Calculations on RhSc3S6 (space group C2/c) with r2SCAN+D4 yield a ΔHf of -1.8 eV per atom.

With r2SCAN+rVV10, we obtain for Sn3GaCuMgAs6 (space group P3m1) a ΔHf of -0.1 eV per atom.

With r2SCAN+rVV10, we obtain for Dy3CdO2B2H8Br4F (space group P3) a ΔHf of -1.5 eV per atom.

Calculations on Co7CuAs16O48 (space group C2/m) with HSE06 yield a ΔHf of -1.3 eV per atom.

Calculations on FeMnYO4 (space group P2_1/c) with HSE06 yield a ΔHf of -2.5 eV per atom.

With r2SCAN+rVV10, we obtain for OsTeSe (space group P2_13) a ΔHf of -0.2 eV per atom.

Calculations on alpha-tin monosulfide with r2SCAN yield a ΔHf of -0.5 eV per atom. When it is measured, the formation enthalpy is -100 kJ/mol, or -0.518 eV/atom (298 K).

Calculations on Pd3Rb2S4 (space group Fmmm) with r2SCANh yield a ΔHf of -0.9 eV per atom.

With r2SCAN, we obtain for GaAl3O6 (space group Cm) a ΔHf of -3.0 eV per atom.

With r2SCAN+rVV10, we obtain for MgSrSbF (space group R-3m) a ΔHf of -2.1 eV per atom.

With r2SCAN, we obtain for MgTh2N3 (space group Immm) a ΔHf of -1.5 eV per atom.

Calculations on Sc24GeTe11S24 (space group Pmmm) with HSEsol yield a ΔHf of -1.9 eV per atom.

With r2SCAN+rVV10, we obtain for Rb6C32Te9 (space group Pmm2) a ΔHf of -0.2 eV per atom.

Calculations on WSi2P4 (space group R3m) with r2SCAN yield a ΔHf of -0.3 eV per atom.

With r2SCAN+rVV10, we obtain for CsHf3Sb2 (space group P-3m1) a ΔHf of -0.4 eV per atom.

With r2SCAN+rVV10, we obtain for Mg3HgBe4Te8 (space group P-4) a ΔHf of -0.6 eV per atom.

Calculations on Pt7IrSi4 (space group P-43m) with r2SCAN yield a ΔHf of -0.8 eV per atom.

Calculations on dinickel boride (Ni2B) (space group Pa-3) with r2SCAN yield a ΔHf of -0.2 eV per atom. Experiment gives Ni2B (tetragonal, I4/mcm) a formation enthalpy of -63.8 kJ/mol, or -0.22 eV/atom (298 K).

Calculations on L10 ZnPd (space group P4/mmm) with r2SCAN yield a ΔHf of -0.6 eV per atom.

Calculations on NiBi2O6 (space group P-31m) with r2SCAN+U yield a ΔHf of -0.9 eV per atom.

Calculations on RbF (space group Pm-3m) with r2SCAN yield a ΔHf of -2.8 eV per atom. Measurements on RbF (Fm-3m) find a formation enthalpy of -558 kJ/mol, or -2.89 eV/atom (298 K, thermochemical tables).

Calculations on Zr5CN4 (space group R-3m) with PBEsol yield a ΔHf of -1.7 eV per atom.

With optB86b-vdW, we obtain for TaMoTe (space group P4/nmm) a ΔHf of -0.1 eV per atom.

Calculations on GaV5C2 (space group Immm) with r2SCAN yield a ΔHf of -0.5 eV per atom.

Calculations on ordered ScTe0.5S0.5 (space group R3m) with r2SCAN+rVV10 yield a ΔHf of -1.8 eV per atom.

Calculations on CuYLi2I6 (space group Pmn2_1) with r2SCAN+rVV10 yield a ΔHf of -1.2 eV per atom.

With r2SCAN, we obtain for Rh2SrB2 (space group Fddd) a ΔHf of -0.6 eV per atom.

Calculations on TiNa2O3 (space group Cc) with r2SCAN yield a ΔHf of -2.6 eV per atom. In the lab, TiNa2O3 (phase not stated) shows a formation enthalpy of -1551.6 kJ/mol (298.15 K).

Calculations on Hf7Tl2N6 (space group R-3m) with r2SCAN yield a ΔHf of -1.5 eV per atom.

Calculations on Hf2Sc5Pb2N6 (space group P6_3/mmc) with r2SCAN+rVV10 yield a ΔHf of -1.8 eV per atom.

With r2SCAN, we obtain for CaNb3C4 (space group R-3m) a ΔHf of -0.4 eV per atom.

Calculations on CuNi3H (space group Pm-3m) with r2SCAN yield a ΔHf of 0.0 eV per atom.